| crystal | space group | system | functional | remark | volume per atom [Å³/atom] | measured |
|---|---|---|---|---|---|---|
| D022 NbPd3 | - | at 4 GPa | mBEEF | - | 15 | NbPd3 (I4/mmm) at ambient pressure: volume 14.90 Å³/atom (diffraction) |
| Sr3PbSn2O9 | P-3m1 | at 4 GPa | CHGNet 0.3.0 (machine-learned potential) | - | 14 | - |
| MgGaAlSe2TeS | P1 | P1 order with 67% unlike pairs | DFT-HSE06 | - | 26 | - |
| C2HgN2 | I-42d | at 6 GPa | r2SCAN+D3(BJ) | - | 16 | C2HgN2 (I-42d) at ambient pressure: volume 20.64 Å³/atom (diffraction) |
| AlB2-type CrB2 | P6/mmm | - | TM | - | 8 | volume 7.82 Å³/atom (diffraction) |
| Cr4NiGaC2 | P-6m2 | +0.75% uniaxial strain along [11-20] | DFT-r2SCAN | - | 11 | - |
| Ti5Cr | Cmmm | - | DFT-PBEsol | - | 16 | - |
| Lu3O | P63/mcm | +0.8% biaxial strain in the (10-10) plane | DFT-HSE06 | - | 22 | - |
| LuPO4 | P4/nbm | - | DFT-PBEsol | - | 10 | LuPO4 (I41/amd): volume 11.45 Å³/atom (diffraction) |
| Ti4SnS10 | C2/m | +2.4% biaxial strain in the (001) plane | HSE06+D3 | - | 21 | - |
| Ba3GeO5 | P-43m | - | DFT-PBEsol | - | 19 | - |
| Au2N4TeSe | P1 | - | HSE06+D3 | - | 26 | - |
| CdZnTe2 | P3m1 | - | DFT-PBEsol | - | 31 | - |
| GeIrF6 | R-3 | - | DFT-r2SCAN | - | 13 | - |
| Mn2B | Fddd | +1.5% biaxial strain in the (100) plane | DFT-PBEsol | - | 9 | unstrained Mn2B (I4/mcm): volume 9.29 Å³/atom (diffraction) |
| C6H5NO3 | P21/m | at 4 GPa | r2SCAN+D3(BJ)-ATM | - | 8 | C6H5NO3 (P21/m) at ambient pressure: volume 9.91 Å³/atom (125 K, diffraction) |
| SbBi3 | Im-3m | - | MACE-MPA-0 (machine-learned potential) | - | 34 | - |
| Al3As2Sb | Immm | - | DFT (LDA) | - | 20 | - |
| NbS3-I | - | +1.6% biaxial strain in the (001) plane | rev-vdW-DF2 | - | 19 | - |
| Ag2Au2Sn | P3m1 | - | DFT-PBEsol | - | 20 | - |
| Al3BN4 | Imm2 | - | PET-OMat-S (machine-learned potential) | - | 10 | - |
| A15 V3Ge | - | - | DFT-PBEsol | - | 13 | volume 13.48 Å³/atom (diffraction) |
| SrTiPb2O6 | P4mm | - | MACE-MPA-0 (machine-learned potential) | doubtful: it relaxed to a cell whose proportions differ from the given one's by over 8% | 15 | - |
| HfNb5AlN7 | I4mm | - | MACE-MPA-0 (machine-learned potential) | - | 11 | - |